First-principles data

optB86b-vdW run on perovskite KMgF3 (#221) finished: volume = 13 Å³/atom; vs measured: volume = 12.67 Å³/atom (diffraction)